Crystal	Symmetry	System	Method	Remark	Calculated band gap [eV]	expt.
monoclinic C28H16S2	P21/c	at 1.5 GPa	optB88-vdW	-	1.65	-
BaLaNO	Pca21	-	CAM-B3LYP	-	4.85	-
rhombohedral MoCo3Si4	R3	biaxial ε∥ = +1%, (0001) plane	LDA (VWN)	-	0.00	-
monoclinic ordered Cd0.8Zn0.2S0.2Te0.2Se0.6	C2	+0.8% axial strain in the [010] direction	HSE06 hybrid DFT	-	1.49	-
scheelite-type LuVO4	I41/a	-1.2% biaxial strain in the (110) plane	HSE06 hybrid DFT	-	4.06	unstrained LuVO4 (I41/amd): band gap = 3.76 eV (optical absorption)
trigonal Mg3Hg3Se5Te	P3m1	-	HSE06 hybrid DFT	-	0.33	-
BeMn3Te4	P-4m2	+2.25% uniaxial strain along [110], other dimensions held	PBEsol+DMFT	-	2.21	-
ilmenite-type MgGeO3	-	-	HSE06 hybrid DFT	-	6.02	MgGeO3 (Pbca): optical gap = 5.68 eV (polycrystal, 295 K, diffuse reflectance)
Al5P4Sb	R3m	-0.75% uniaxial strain along [0001]	HSE03	-	0.43	-
rhombohedral WAu4	R-3m	-	AM05	-	0.00	-
monoclinic Zr6CN4O	C2	biaxial ε∥ = -3%, (001) plane	HSE06 hybrid DFT	-	0.00	-
hexagonal NiAuAg3In	P-6m2	lattice fixed to that of NiAuCu3In	TM	-	0.00	-
trigonal Ag8CuSn3	P3m1	at 2 GPa	HSE06+D3(BJ)	-	0.00	-
monoclinic Ga2Al4N3P3	Cm	-	HSE06 hybrid DFT	-	1.07	-
InAl3As3P	Amm2	-	PBEsol+D3	-	1.05	-
Sc2Fe2CSn2	C2/m	no spin	LAK	-	0.00	-
tetragonal BaAl2SnO6	P4/mmm	-	HSE06 hybrid DFT	doubtful	0.53	-
orthorhombic Nb3C2	Cmcm	-	HISS	-	0.00	-
rhombohedral CAl4Cl6O	R3m	-	HSE06+D3	-	3.42	-
β-BeO	-	-	WC	-	6.91	BeO (P63mc): band gap = 10.6 eV
HfZrSiSe6	P3m1	-	LAK	-	0.00	-
tetragonal Ti2FeIr2PdAl2	P-4m2	-	r2SCAN meta-GGA	-	0.00	-
rhombohedral NbSb6O12	R-3	lattice fixed to that of NbBi6O12	vdW-DF2	-	0.00	-
TiSn3O8	Immm	+2% biaxial strain in the (001) plane	HSE06 hybrid DFT	-	3.44	-